Computed values

compound	space group	system	functional	remark	result	experiment
BaP	P-6m2	on the lattice of CaP	r2SCAN meta-GGA	-	average DOS within approximately ±0.2 eV of the Fermi level 0.368 states/eV per atom; average Fermi velocity 2.348 10⁵ m/s	-
LiTaRuPb	F4̄3m	-	PET-OMat-S (machine-learned potential)	-	formation energy per atom -0.03 eV/atom	-
Ca₃RhC₄	C2/m	-	GGA-PBEsol	-	mean atomic volume 15.6 Å³/atom	-
Sc₂InGaN₄	R3m	-	rev-vdW-DF2	-	formation energy per atom -1.06 eV/atom	-
NaSbSe₂	R3̄m	-0.75% biaxial strain in the (11-20) plane	GGA-PBEsol	-	mean atomic volume 25.1 Å³/atom	-
NiPd₅Ag₂	P2/m	on the lattice of Pd5PtAg2	r2SCAN meta-GGA	-	mean NN distance 2.717 Å; average nearest-neighbor distance at the 12-coordinate Ni site 2.740 Å	-
MgZnCuInS4	I-4	-	GGA-PBEsol	-	calculated bandgap 0.97 eV	-
kesterite Ag₂ZnSnS₄	-	at 2 GPa	LC-ωPBE	without LO-TO splitting	highest phonon wavenumber at q = 0 (without LO–TO splitting) 395 cm-1	-
ordered ZnSe₀.₂₅S₀.₇₅	P4̄3m	-	PET-MAD-S 1.6 (machine-learned potential)	-	lattice thermal conductivity at 300 K, averaged over x, y and z 20.64 W m⁻¹ K⁻¹; directionally averaged lattice thermal conductivity at 300 K without isotope scattering 22.21 W m⁻¹ K⁻¹	-
ScAg2Si2	I4/mmm	on the lattice of EuAg2Si2	PET-OMat-S (machine-learned potential)	without LO-TO splitting	highest phonon wavenumber at q = 0 (without LO–TO splitting) 456 cm-1	-
CaCrF₆	R3̄m	-	MACE-MPA-0 (machine-learned potential)	-	mean atomic volume 12.6 Å³/atom	CaCrF6 (R-3): volume = 14.54 Å³/atom (diffraction)
Zn₄La	I4/mmm	-	DFT-LDA	-	mean atomic volume 17.6 Å³/atom	Zn4La (Cmcm): volume = 20.01 Å³/atom (296 K, diffraction)
V₂MoRu	P4/mmm	-	GGA-PBEsol	-	single-crystal elastic constant C13 157.0 GPa; single-crystal elastic constant C33 472.6 GPa; single-crystal elastic constant C44 98.31 GPa; isotropic Poisson ratio (VRH) 0.300; polycrystalline longitudinal sound velocity 6.797 km/s; transverse wave speed cT in a polycrystalline solid 3.631 km/s	-
Cs₂NaInBr₂Cl₄	I4/mmm	-	r2SCAN+D3(BJ)	-	static dielectric constant ε0 7.4	-
RbCsAuBi	Ama2	-	r2SCAN meta-GGA	-	calculated Eg^dir 1.146 eV	-
MoAu6Zn	P4/mmm	-	GGA-PBEsol	-	transverse wave speed cT in a polycrystalline solid 1.145 km/s; Debye temperature ΘD from the average sound velocity 151.8 K	-